- KIrS2 (R3m, no. 160), +3% uniaxial strain along [0001], other dimensions held: hybrid DFT (HSE06) calculated band gap 2.26 eV
- SbSe5 (P2/m): DFT (r2SCAN) density of states within about 0.4 eV of the Fermi level 0.316 states/eV per atom, highest zone-centre vibration of the computed cell 233.7 cm⁻¹
- B5P2As2Sb (R3m, no. 160): MACE-MPA-0 (machine-learned potential) elastic constant C44 58.87 GPa, Poisson's ratio (Hill average) 0.303, Vickers hardness (empirical estimate) 10.33 GPa, longitudinal speed of sound in a polycrystal 7.219 km/s, transverse speed of sound in a polycrystal 3.837 km/s, elastic Debye temperature 531.5 K
- α-GeTe (R3m, no. 160): DFT (r2SCAN) lattice constant a 4.187 Å, lattice constant c 11.01 Å, density 5.965 g/cm³, mean distance to the nearest neighbour 2.816 Å, shortest distance from Ge to its first shell of neighbours 2.816 Å, longest distance from Ge to its first shell of neighbours 3.287 Å; vs experimental value: a = 4.165, c = 10.67 Å (rhombohedral distorted rocksalt, 309 K, hexagonal setting, neutron powder diffraction), density 6.2 g/cm³ (rhombohedral, low-temperature, experimental density)
- CoRh7 (Fm-3m): DFT (r2SCAN) (remark: not the ground state) density of states within about 0.2 eV of the Fermi level 1.031 states/eV per atom, spin polarisation near the Fermi level -9.26 %, largest spin moment on one atom 2.331 μB
- NaNbOCl4 (C2, no. 5): r2SCAN+D3(BJ) (remark: doubtful) hole mass (harmonic mean over directions) 2.847 m_e
- Ta2WMo2 (I4mm): DFT (r2SCAN) calculated band gap 0.00 eV
- Mg3Zn3S2Te3Se (Cm, no. 8), +2% uniaxial strain along [010]: N12-SX calculated band gap 2.66 eV
- Zr2Zn (P63/mmc): DFT (PBEsol) density of states within about 0.2 eV of the Fermi level 1.446 states/eV per atom, Drude plasma energy (mean over directions) 3.720 eV, Drude plasma energy (in the basal plane) 3.700 eV, Drude plasma energy (along c) 3.761 eV, resistivity times mean free path, ρλ (mean over directions) 10.43 10⁻¹⁶ Ω m², resistivity times mean free path, ρλ (in the basal plane) 10.55 10⁻¹⁶ Ω m²
- Hf4N (Cmmm, no. 65): HISS density of states within about 0.2 eV of the Fermi level 0.243 states/eV per atom
- Zn2Ga2O5 (R3m, no. 160), +3% biaxial strain in the (10-10) plane: r2SCAN+D4 energy relative to the unstrained cell 14.05 meV/atom, mean in-plane stress, positive in tension 6.907 GPa
- YIn4As5 (I-4m2, no. 119): r2SCAN+D3(BJ)-ATM energy of formation -0.52 eV/atom
- CdZn2SeTeS (Cm, no. 8): hybrid DFT (HSE06) calculated smallest direct gap 1.432 eV, hole mass (harmonic mean over directions) 0.359 m_e, shear modulus (Hill average) 22.98 GPa, Young's modulus (Hill average) 60.46 GPa, Poisson's ratio (Hill average) 0.316, longitudinal speed of sound in a polycrystal 4.058 km/s
- TaNb2Mn (Immm): hybrid DFT (HSE06) (remark: without LO-TO splitting) top optical phonon 282 cm-1
- SiGeCl4 (Pmn21, no. 31): rev-vdW-DF2 calculated band gap 1.75 eV
- In4AlSb5 (I-4m2, no. 119): DFT (r2SCAN) volume 34.0 Å³/atom
- LaScZn2 (Fm-3m, no. 225): DFT (PBEsol) energy of formation -0.26 eV/atom
- LaPtGe2Si (I4mm): DFT (PBEsol) volume 19.2 Å³/atom
- Ga2Al2BAs5 (R3m, no. 160): r2SCAN+rVV10 hole mass (harmonic mean over directions) 0.154 m_e
- SrAl2 (Imma): DFT (PBEsol) (remark: doubtful) Drude plasma energy (mean over directions) 2.687 eV
- Ni5AuAg2 (Fmm2, no. 42): AM05 (remark: doubtful: it includes the strain energy of another functional's geometry) energy of formation 0.20 eV/atom
- LiBeP (P63/mmc): DD-RSH-CAM calculated band gap 2.19 eV
- Co2FeSi (Fm-3m), -1.2% uniaxial strain along [001]: hybrid DFT (HSE06) (remark: without LO-TO splitting) top optical phonon 329 cm-1
- Cs3TaSeTe3 (R3m, no. 160): DSH calculated smallest direct gap 3.277 eV